GeSn3 (P2/m, No. 10) | DFT-LDA | D_calc: 5.766 g/cm3 | ⟨dNN⟩: 2.647 angstrom | unit cell dimension a: 7.678 angstrom | cell parameter along the b axis: 4.431 angstrom | lattice parameter c: 7.706 angstrom | lattice parameter β (conventional cell): 109.6 deg
Ag3SbSe3 (R3c, No. 161) | DFT (PBE) | D_calc: 6.237 g/cm3 | ⟨dNN⟩: 2.573 angstrom | unit cell dimension a: 11.53 angstrom | lattice parameter c: 9.462 angstrom | avg. NN distance at the Sb site (3 neighbors): 2.651 angstrom
SrHfBr2 (P-3m1, No. 164) | DFT (PBEsol) | D_calc: 7.500 g/cm3 | ⟨dNN⟩: 2.920 angstrom | unit cell dimension a: 3.471 angstrom | lattice parameter c: 9.038 angstrom | avg. NN distance at the Br site (3 neighbors): 2.813 angstrom
RuMoGe2Si2 (Amm2) | DFT (PBE) | D_calc: 7.663 g/cm3 | ⟨dNN⟩: 2.641 angstrom | unit cell dimension a: 4.609 angstrom | cell parameter along the b axis: 4.613 angstrom | lattice parameter c: 8.121 angstrom | avg. NN distance at the Ru site (10 neighbors): 2.682 angstrom
B2NAs (P-6m2, No. 187) | rev-vdW-DF2 | D_calc: 3.407 g/cm3 | ⟨dNN⟩: 1.757 angstrom | unit cell dimension a: 3.044 angstrom | avg. NN distance at the As site (3 neighbors): 1.757 angstrom
rock-salt NbC (Fm-3m) | DFT-LDA | D_calc: 8.019 g/cm3 | ⟨dNN⟩: 2.215 angstrom | unit cell dimension a: 4.429 angstrom | avg. NN distance at the C site (6 neighbors): 2.215 angstrom; vs lab value: density 7.8 g/cm³ (face-centred cubic), a = 4.47 Å (face centered cubic)
Ge | r2SCAN meta-GGA | D_calc: 5.279 g/cm3 | ⟨dNN⟩: 2.457 angstrom | unit cell dimension a: 5.675 angstrom | avg. NN distance at the Ge site (4 neighbors): 2.457 angstrom; vs lab value: density 5.32 g/cm³ (α), a = 5.658 Å (diamond, table headed low temperature)
InGa3Te4 (P3m1, No. 156) | PBE+D3(BJ) | D_calc: 5.578 g/cm3 | ⟨dNN⟩: 2.628 angstrom | unit cell dimension a: 4.138 angstrom | lattice parameter c: 16.75 angstrom | avg. NN distance at the Te site (3 neighbors): 2.727 angstrom
Sc2InAlO6 (P-6m2, No. 187) | r2SCAN meta-GGA | D_calc: 4.628 g/cm3 | ⟨dNN⟩: 2.001 angstrom | unit cell dimension a: 3.393 angstrom | lattice parameter c: 11.80 angstrom | avg. NN distance at the In site (3 neighbors): 1.959 angstrom
Ba2FeNbO6 (Amm2, No. 38), AFM, alternating (100) planes | DFT (PBE) | D_calc: 6.274 g/cm3 | ⟨dNN⟩: 2.142 angstrom
rutile-type WO2 | r2SCAN meta-GGA | D_calc: 10.77 g/cm3 | ⟨dNN⟩: 1.971 angstrom | unit cell dimension a: 4.978 angstrom | lattice parameter c: 2.687 angstrom | avg. NN distance at the W site (6 neighbors): 2.024 angstrom; vs lab value: WO2 (MoO2 type, monoclinic, P21/c): density 10.82 g/cm³ (X-ray)
Ta5MoC6 (Cmmm) | DFT (PBE) | D_calc: 13.40 g/cm3 | ⟨dNN⟩: 2.212 angstrom | unit cell dimension a: 4.457 angstrom | cell parameter along the b axis: 13.39 angstrom | lattice parameter c: 4.456 angstrom | avg. NN distance at the Mo site (6 neighbors): 2.238 angstrom
CuNi2O4 (Fd-3m, No. 227), under biaxial strain of +0.8% in the (001) plane | DFT (PBEsol) | D_calc: 6.141 g/cm3 | ⟨dNN⟩: 1.914 angstrom | shortest O–neighbor distance in the first coordination shell: 1.910 angstrom | largest O–ligand distance in the first coordination shell: 1.940 angstrom
Ca3P2O8 (R-3m) | DFT (PBEsol) | D_calc: 3.502 g/cm3 | ⟨dNN⟩: 1.717 angstrom | unit cell dimension a: 5.236 angstrom | lattice parameter c: 18.58 angstrom | mean distance between the Ca site and its first-shell neighbors: 2.537 angstrom; vs lab value: density 3.469 g/cm³ (γ (tuite structure), synthetic, X-ray density), a = 5.251, c = 18.692 Å (300 K, synchrotron powder X-ray diffraction)
HfSnGeSiSe8 (P2, No. 3) | DFT (PBEsol) | D_calc: 6.195 g/cm3 | ⟨dNN⟩: 2.430 angstrom | unit cell dimension a: 6.098 angstrom | cell parameter along the b axis: 14.70 angstrom | lattice parameter c: 6.157 angstrom | lattice parameter β (conventional cell): 91.12 deg
MnZnTe2 (R3m, No. 160) | DFT-LDA (remark: not the ground state) | D_calc: 5.617 g/cm3 | ⟨dNN⟩: 2.618 angstrom | unit cell dimension a: 4.272 angstrom | lattice parameter c: 21.07 angstrom | minimum pair distance r_min around Zn sites: 2.613 angstrom
CdV2Se4 (Fd-3m, No. 227) | DFT (PBEsol) | D_calc: 5.689 g/cm3 | ⟨dNN⟩: 2.550 angstrom | unit cell dimension a: 10.74 angstrom | avg. NN distance at the V site (6 neighbors): 2.544 angstrom
MoNbN2 (R-3m) | DFT (PBE) | D_calc: 8.581 g/cm3 | ⟨dNN⟩: 2.189 angstrom | unit cell dimension a: 3.124 angstrom | lattice parameter c: 14.89 angstrom | avg. NN distance at the Mo site (6 neighbors): 2.189 angstrom
cubic HfO2 (Fm-3m, No. 225) | DFT (PBE) | D_calc: 10.71 g/cm3 | ⟨dNN⟩: 2.196 angstrom | unit cell dimension a: 5.072 angstrom | avg. NN distance at the Hf site (8 neighbors): 2.196 angstrom; vs lab value: density 10.3 g/cm³ (fluorite, high-temperature phase), a = 5.115 Å (fluorite)
MgZn2S3 (P3m1) | DFT (PBE) | D_calc: 3.289 g/cm3 | ⟨dNN⟩: 2.379 angstrom | unit cell dimension a: 3.905 angstrom | lattice parameter c: 19.20 angstrom | avg. NN distance at the S site (4 neighbors): 2.395 angstrom
zincblende CdS (F-43m, No. 216), under biaxial strain of -3% in the (001) plane | DFT (PBEsol) | D_calc: 4.968 g/cm3 | ⟨dNN⟩: 2.506 angstrom | shortest S–neighbor distance in the first coordination shell: 2.506 angstrom | largest S–ligand distance in the first coordination shell: 2.506 angstrom | out-of-plane strain normal to (001): 4.303 %; vs lab value: unstrained CdS (cubic, F-43m): density 4.82 g/cm³
RhPtGa2 (P4/mmm) | DFT (PBEsol) | D_calc: 12.88 g/cm3 | ⟨dNN⟩: 2.629 angstrom | unit cell dimension a: 3.131 angstrom | lattice parameter c: 5.752 angstrom | avg. NN distance at the Ga site (14 neighbors): 2.814 angstrom
tavorite LiHFePO5, AFM, alternating (001) planes | DFT (PBE) | D_calc: 3.214 g/cm3 | ⟨dNN⟩: 1.528 angstrom; vs lab value: LiHFePO5 (tavorite, P-1): density 3.288 g/cm³
LiFeS2 (C2/m) | DFT (PBEsol) (remark: not the ground state) | D_calc: 3.771 g/cm3 | ⟨dNN⟩: 2.343 angstrom | unit cell dimension a: 5.837 angstrom | cell parameter along the b axis: 3.382 angstrom | lattice parameter c: 5.994 angstrom | lattice parameter β (conventional cell): 109.1 deg